crystal	symmetry	system	theory	remark	result	experiment
Ge2TeSeS2	C2	-	r2SCAN+rVV10	-	density 4.22 g/cm³; energy above competing phases 20 meV/atom; cohesive energy 3.51 eV/atom	-
strained W–4Os (glide component −1%)	-	-	PBE in a virtual crystal	counted from the easy core	energy of the hard core 128 meV per b	-
chalcopyrite-type zinc tin antimonide	-	-	HSE06	-	calculated least direct gap 0.58 eV	band gap = 0.4 eV
Sn2InPtLa	P4/nmm	-	r2SCAN	-	volume 25.5 Å³ per atom	-
sodium-doped SnS with a dopant concentration of 10^17.5 cm⁻³, grown at 350 °C and anion share 1	-	-	VASP (PBEsol with hybrid band edges)	in holes, at the solubility limit	log10 of the doping limit per cm³ 19.86	-
Sr2Ta3N6	C2/m	-	PBE	-	magnetic moment 0.00 μB per atom	-
AlB2-type Ni2Th (0001)	-	no spin	PBE	-	surface energy 1.52 J/m²	-
Rb4TiO4	P-1	-	HSE06	-	calculated band gap 4.31 eV	-